{"formula": "monoclinic AlIn2P2Sb", "sg": "Cm, No. 8", "case": "Sn atom occupying a Sb lattice site (SnSb), 1 in 5", "xc": "HSEsol", "remark": "doubtful", "theoretical widest DOS gap near the Fermi level EF [eV]": 0.575, "net spin magnetic moment per cell [μ_B]": 1}
{"formula": "tetragonal As2Ga4InP3", "sg": "I-4m2, No. 119", "case": "Ge atom occupying an As lattice site (GeAs), 1 in 6", "xc": "HSE06", "theoretical widest DOS gap near the Fermi level EF [eV]": 1.185, "theoretical highest occupied to lowest unoccupied eigenvalue gap [eV]": 0.000}
{"formula": "monoclinic sodium germanate", "sg": "Cm, No. 8", "case": "neutral O self-interstitial (O_i), 36-atom cell", "xc": "HSE06", "theoretical widest DOS gap near the Fermi level EF [eV]": 4.149, "theoretical highest occupied to lowest unoccupied eigenvalue gap [eV]": 4.149}
{"formula": "triclinic potassium chromium oxide (KCr3O8)", "sg": "P-1, No. 2", "case": "neutral vacancy on the Cr sublattice (VCr) (4-fold site), 36-atom cell", "xc": "HSE06", "theoretical widest DOS gap near the Fermi level EF [eV]": 1.234, "theoretical highest occupied to lowest unoccupied eigenvalue gap [eV]": 1.234, "net spin magnetic moment per cell [μ_B]": 5, "largest local magnetic moment (spin contribution) [μ_B]": 2.544}
{"formula": "ilmenite cadmium metastannate", "sg": "R-3, No. 148", "xc": "HSE06", "theoretical widest DOS gap near the Fermi level EF [eV]": 2.790, "theoretical highest occupied to lowest unoccupied eigenvalue gap [eV]": 2.790, "lab value": "band gap 3.07 eV (ilmenite)"}
{"formula": "orthorhombic Al4GeO10Si", "sg": "Amm2, No. 38", "case": "neutral vacancy on the O sublattice (VO) (site 2 of 6), 48-atom cell", "xc": "HISS", "theoretical widest DOS gap near the Fermi level EF [eV]": 3.868, "theoretical highest occupied to lowest unoccupied eigenvalue gap [eV]": 3.868}
{"formula": "tetragonal cesium cobalt chloride (Cs3CoCl5)", "sg": "I4/mcm, No. 140", "xc": "r2SCANh", "theoretical widest DOS gap near the Fermi level EF [eV]": 3.824, "theoretical highest occupied to lowest unoccupied eigenvalue gap [eV]": 3.824, "largest local magnetic moment (spin contribution) [μ_B]": 2.638, "lab value": "ordered moment 3.2 μB (tetragonal, for Co, neutron diffraction)"}
{"formula": "orthorhombic zinc orthovanadate", "sg": "Cmce, No. 64", "case": "Nb atom occupying a vanadium lattice site (Nb_V), 1 in 4", "xc": "PBEsol", "theoretical widest DOS gap near the Fermi level EF [eV]": 2.835, "theoretical highest occupied to lowest unoccupied eigenvalue gap [eV]": 2.835, "lab value": "undoped Zn3V2O8 (Cmce): band gap 2.96 eV (powder, UV-vis absorption edge with integrating sphere)"}
{"formula": "orthorhombic Ba4SeTe3", "sg": "Pmmm, No. 47", "xc": "HSE12", "theoretical widest DOS gap near the Fermi level EF [eV]": 2.593, "theoretical highest occupied to lowest unoccupied eigenvalue gap [eV]": 2.593}
{"formula": "tetragonal rubidium sodium sulfide (RbNaS)", "sg": "P4/nmm, No. 129", "xc": "WC", "theoretical widest DOS gap near the Fermi level EF [eV]": 2.365, "theoretical highest occupied to lowest unoccupied eigenvalue gap [eV]": 2.365}
{"formula": "orthorhombic AsGaInP", "sg": "P222_1, No. 17", "case": "Sb atom occupying an As lattice site (SbAs), 1 in 8", "xc": "DD-PBE0", "theoretical widest DOS gap near the Fermi level EF [eV]": 0.736, "theoretical highest occupied to lowest unoccupied eigenvalue gap [eV]": 0.736}
{"formula": "beta-cadmium oxalate", "xc": "HSEsol", "theoretical widest DOS gap near the Fermi level EF [eV]": 5.173, "theoretical highest occupied to lowest unoccupied eigenvalue gap [eV]": 5.173}
{"formula": "Ta2O5", "sg": "Pmmn", "xc": "LDA", "theoretical widest DOS gap near the Fermi level EF [eV]": 2.164, "theoretical highest occupied to lowest unoccupied eigenvalue gap [eV]": 2.164, "lab value": "Ta2O5 (phase not stated): band gap 3.85 eV (crystalline)"}
{"formula": "beta-GaSe", "sg": "P63/mmc", "case": "Pd substituting for Ga, 1 in 16", "xc": "HSE06+D3(BJ)", "remark": "doubtful: a missing or small moment may come from starting with too little spin, or none", "theoretical widest DOS gap near the Fermi level EF [eV]": 0.659, "net spin magnetic moment per cell [μ_B]": 0.000, "largest local magnetic moment (spin contribution) [μ_B]": 0.000, "lab value": "undoped GaSe (hexagonal, P63/mmc): band gap 2.09 eV"}
{"formula": "monoclinic magnesium zinc selenide (MgZnSe2)", "sg": "Cm, No. 8", "case": "neutral vacancy on the Se sublattice (VSe) (next to 4 Zn), under +0.8% of biaxial strain in the (10-10) plane ({211} on the underlying cubic axes), 32-atom cell", "xc": "LDA", "theoretical widest DOS gap near the Fermi level EF [eV]": 1.290, "theoretical highest occupied to lowest unoccupied eigenvalue gap [eV]": 1.290}
{"formula": "trigonal scandium indium gallium nitride (ScIn4GaN6)", "sg": "P3, No. 143", "xc": "DD-RSH-CAM", "theoretical widest DOS gap near the Fermi level EF [eV]": 2.041, "theoretical highest occupied to lowest unoccupied eigenvalue gap [eV]": 2.041}
{"formula": "rhombohedral scandium bismuth indium oxide (ScBi2InO6)", "sg": "R3, No. 146", "xc": "TASK", "theoretical widest DOS gap near the Fermi level EF [eV]": 4.269, "theoretical highest occupied to lowest unoccupied eigenvalue gap [eV]": 4.269}
{"formula": "Ruddlesden–Popper O10Sr4Ti3", "case": "Zr atom occupying a Sr lattice site (ZrSr) (9-fold site), 12.5% Zr", "xc": "HSE06", "remark": "doubtful: the moment doesn't fit the electron count, so bands are partly filled on this k-mesh", "theoretical widest DOS gap near the Fermi level EF [eV]": 3.018, "theoretical highest occupied to lowest unoccupied eigenvalue gap [eV]": 0.000, "net spin magnetic moment per cell [μ_B]": 1, "largest local magnetic moment (spin contribution) [μ_B]": 0.395, "lab value": "O10Sr4Ti3 (I4/mmm): band gap 3.39 eV (film, 49.3 nm, in the basal plane, ellipsometry and reflectivity)"}
{"formula": "monoclinic zinc molybdenum oxide (Zn3Mo2O9)", "sg": "P2_1/m, No. 11", "xc": "N12-SX", "theoretical widest DOS gap near the Fermi level EF [eV]": 4.706, "theoretical highest occupied to lowest unoccupied eigenvalue gap [eV]": 4.706}
{"formula": "CaAl2S2Se2", "sg": "Cccm", "xc": "CAM-B3LYP", "theoretical widest DOS gap near the Fermi level EF [eV]": 7.113, "theoretical highest occupied to lowest unoccupied eigenvalue gap [eV]": 7.113}
{"formula": "Ruddlesden-Popper barium orthostannate", "sg": "I4/mmm, No. 139", "case": "Se atom occupying an O lattice site (SeO) (next to 2 Sn), 1 in 20", "xc": "r2SCAN", "theoretical widest DOS gap near the Fermi level EF [eV]": 2.812, "theoretical highest occupied to lowest unoccupied eigenvalue gap [eV]": 2.812}
{"formula": "rhombohedral sodium fluoride (NaF3)", "sg": "R-3m, No. 166", "case": "Cl atom occupying a F lattice site (ClF) (4-fold site), 1 in 24", "xc": "HSE06", "theoretical widest DOS gap near the Fermi level EF [eV]": 2.740, "theoretical highest occupied to lowest unoccupied eigenvalue gap [eV]": 2.740}
{"formula": "monoclinic tin platinum sulfide (Sn3Pt2S10)", "sg": "C2/m, No. 12", "xc": "HSE06+D3(BJ)", "theoretical widest DOS gap near the Fermi level EF [eV]": 2.112, "theoretical highest occupied to lowest unoccupied eigenvalue gap [eV]": 2.112}
{"formula": "BaBi2O6", "sg": "P-31m", "case": "Se substituting for O, 1 in 18", "xc": "PBEsol", "theoretical widest DOS gap near the Fermi level EF [eV]": 0.590, "theoretical highest occupied to lowest unoccupied eigenvalue gap [eV]": 0.590, "lab value": "undoped BaBi2O6 (PbSb2O6 type, P-31m): band gap 1.93 eV"}